alpha-SnSe (Pnma), sheet, 3 layers by r²SCAN+rVV10 → IP 4.65 eV; vs observed: SnSe (orthorhombic (GeS-type, Pnma)): ionisation energy 4.92 eV ((100) face, XPS secondary cut-off)
Cs4BeP2 (R-3m), (10-10) surface, 8.6 Å film by DFT-HSE06 → IP 1.64 eV
orthorhombic Ag₂SeO₄ (silver(I) selenate) (Fddd, No. 70), (001) facet, film 6.3 angstroms in thickness by DFT-r2SCAN → IP 6.86 eV
(11-20)-oriented rhombohedral Ga₄HgP₄Se surface (R3m, No. 160), film 3.9 angstroms in thickness by DFT-r2SCAN → IP 5.86 eV
(11-20)-oriented trigonal MnTlAsI₆ surface (P312, No. 149), film 3.7 angstroms in thickness by DFT-PBEsol → IP 5.79 eV
monoclinic ReTl₂Br₆ (C2/m, No. 12), sheet, 2L by SCAN (remark: not the ground state) → IP 6.06 eV
monoclinic SnZrS₄ (Cm, No. 8), sheet, 2L by r²SCAN+D3(BJ) → IP 6.92 eV
CdSn2I6 (C2/m), sheet, 2 layers by rVV10 → IP 5.86 eV
(001)-oriented orthorhombic ZnBaCl₄ surface (Pbcn, No. 60), film 10.2 angstroms in thickness by HSE12 → IP 9.03 eV
tetragonal NiTa₂O₆ (nickel tantalate) (P4₂/mnm, No. 136), (001) facet, film 18.0 angstroms in thickness by DFT-HSE06 → IP 8.21 eV
vacancy-ordered double perovskite potassium hexachlorotitanate(IV), (111) facet, film 11.2 angstroms in thickness by TM → IP 6.85 eV
(11-20)-oriented rhombohedral ZnCd₄SeTe₄ surface (R3m, No. 160), film 4.5 angstroms in thickness by DFT-r2SCAN → IP 5.71 eV
(010)-oriented orthorhombic PdNaKS₂ surface (Cmc2₁, No. 36), film 5.5 angstroms in thickness by DFT-HSE06 → IP 3.46 eV
orthorhombic Mo₂S₃Se (Pmc2₁, No. 26), sheet, 2L by r²SCAN+D3(BJ) (remark: doubtful) → IP 5.91 eV
Sn₂Sr₅, (001) film, thickness of about 8 Å, with substitution of the outermost Sn by Pb by DFT-PBEsol → IP 3.00 eV
(001)-oriented monoclinic CoPTe surface (P2₁/c, No. 14), film 11.5 angstroms in thickness by DFT-HSE06 → IP 5.01 eV
rhombohedral SnCu₂Cl₆ (R3, No. 146), sheet, layer number N = 1 by HSE06+D3 → IP 7.03 eV
trigonal AsP (P3m1, No. 156), sheet, 4L by DFT-r2SCAN (remark: doubtful: the smearing may have much effect on the result) → IP 5.57 eV
monoclinic Bi₅SbSe₃Te₆ (Cm, No. 8), sheet, layer number N = 1 by HSE06+D3(BJ) (remark: doubtful) → IP 5.81 eV
Ba4SbTe2Br (I4/mmm), (100) surface, 3.4 Å film by DFT-HSE06 → IP 3.40 eV
InCrO2 (R-3m), (11-20) surface, 6.0 Å film by DFT-HSE06 → IP 4.11 eV
rock-salt AgBr (Fm-3m), (110) surface, 14.0 Å film by DFT (LDA) → IP 5.76 eV; vs observed: AgBr (Fm-3m): ionisation energy 6 eV (photoemission threshold)
(010)-oriented monoclinic AlInPAs surface (Cm, No. 8), film 4.1 angstroms in thickness by DFT-PBEsol → IP 5.54 eV
PdBaS₂, (110) film, thickness of about 11 Å, with substitution of the outermost Ba by Ca by HSEsol → IP 5.11 eV
(11-20)-oriented rhombohedral CuGePS surface (R3m, No. 160), film 9.3 angstroms in thickness by HISS → IP 5.90 eV
GeSi4 (I41/amd), (001) surface, 20.5 Å film, hydrogen-capped by DFT-HSE06 → IP 5.09 eV
(10-10)-oriented trigonal Al₂GaScO₆ surface (P-3m1, No. 164), film 8.2 angstroms in thickness by DFT-HSE06 → IP 7.22 eV
(11-20)-oriented trigonal AlW₂NbN₄ surface (P3m1, No. 156), film 6.0 angstroms in thickness by DFT-r2SCAN → IP 3.68 eV
(100)-oriented orthorhombic ZnHg₂O₃ surface (Cmc2₁, No. 36), film 15.8 angstroms in thickness by r²SCAN+D3(BJ) → IP 5.36 eV
TlYGeBr₆, (11-20) film, thickness: approx. 14 Å, indexing: ordered cell, substitution: Cl for outermost Br by DFT-PBEsol → IP 6.38 eV
K2HOCl (P21/m), (100) surface, 12.1 Å film by r²SCAN+D3(BJ) → IP 4.66 eV
(110)-oriented beta-TaNO surface (P2₁/c, No. 14), film 3.5 angstroms in thickness by DFT-r2SCAN → IP 5.90 eV